DFT results

According to HSE06 hybrid DFT, Sc₃MoO₆ (R3̄, rhombohedral) has a V/N of 11.9 A^3/atom.
According to r2SCAN meta-GGA, Li₄Zr₃O₈ (P2/c, monoclinic) has a V/N of 10.8 A^3/atom.
At the optB86b-vdW level, Tl2BaTe2 (R-3m) shows a V/N of 38.4 A^3/atom.
Experiment gives BaSrTa2O7 (Immm) a volume of 14.35 Å³/atom (diffraction). At the r²SCAN+rVV10 level, BaSrTa₂O₇ (Cmcm, orthorhombic) shows a V/N of 14.2 A^3/atom.
According to r2SCAN meta-GGA, Tl₂SnSb (P4mm, tetragonal) has a V/N of 30.4 A^3/atom.
According to DFT (PBEsol), Ti₄₇ReIn₁₆ (Cm, monoclinic) has a V/N of 17.4 A^3/atom.
At the r2SCAN meta-GGA level, ordered NiGe₀.₂₅Si₀.₇₅ (P2₁/m, monoclinic) shows a V/N of 12.2 A^3/atom.
According to r2SCAN meta-GGA, KLi₃SiO₄ (I4/m, tetragonal) has a V/N of 10.8 A^3/atom.